Computed values

| Formula | Space group | Case | Functional | Heat of formation [eV atom⁻¹] | measured |
|---|---|---|---|---|---|
| LiSbS2 | Pnma | - | PBE | -0.70 | - |
| EuPt4Cu | P-6m2 | - | r2SCAN | -0.63 | - |
| BiGaO3 | Pcca | - | HSE06 | -1.54 | - |
| Li4Sc5Pd4 | I4/mmm | - | PBE | -0.52 | - |
| ErScNi4 | F-43m | - | PBE | -0.50 | - |
| AgSbCl6 | R-3 | - | r2SCAN | -0.81 | - |
| Si5O7Cl6 | C2 | no spin | r2SCAN | -2.35 | - |
| LiNi2F6 | P4_2/mnm | - | r2SCAN | -2.35 | - |
| ScOs3B4 | Pmmn | - | r2SCAN | -0.44 | - |
| NaBrO3 | P2_13 | - | r2SCAN | -0.61 | formation enthalpy = -334.1 kJ/mol (298.15 K, National Bureau of Standards evaluation of thermochemical measurements) |
| K2HgTe4 | I-42d | - | r2SCAN | -0.60 | - |
| FeAlO(PO4) | C2/m | - | r2SCAN | -2.45 | - |